Simulation summary

Formula & Symmetry & System & Functional & Work function [eV] & lab value \\
\hline
6R-S₂Ta & - & isolated sheet, 3-layer & PBE+D3(BJ) & 5.1 & S2Ta (P63/mmc): work function 5.6 eV \\
tetragonal InSn(1 1 0) surface & P4/mmm & slab thickness = 11.7 Å & r2SCAN & 4.2 & - \\
Sn2SSe & R-3m & (11-20) surface, 6.2 Å film & optB86b-vdW & 4.3 & - \\
LiNiO2 & C2/m & (100) surface, 7.1 Å film & PBEsol & 6.4 & - \\
Sc2Pt3Si2 & - & (010) film, about 13 Å thick & PBEsol & 3.7 & - \\
AlCr₂ & - & (110) surface slab, around 8 angstroms thick, outermost aluminum swapped out for thallium & PBEsol & 4.7 & - \\
tetragonal ordered Ta₀.₅Nb₀.₅Ru(1 1 0) surface & P4/mmm & slab thickness = 6.5 Å & r2SCAN & 4.6 & - \\
orthorhombic ordered PdGe₀.₅Si₀.₅(0 1 0) surface & Pmc2₁ & slab thickness = 18.8 Å & r2SCAN & 4.3 & - \\
Pt3Au2Ag & Amm2 & (010) surface, 8.3 Å film & BLYP & 4.6 & - \\
tetragonal LaRhSi₃(1 0 0) surface & I4mm & slab thickness = 8.5 Å & r2SCAN & 4.0 & - \\
Pt & Fm-3m & (110) surface, 12.5 Å film & PBEsol & 5.4 & work function 5.4 eV ((110) face) \\
Sc3In2N5 & C2/m & (100) surface, 9.2 Å film & LDA & 5.4 & - \\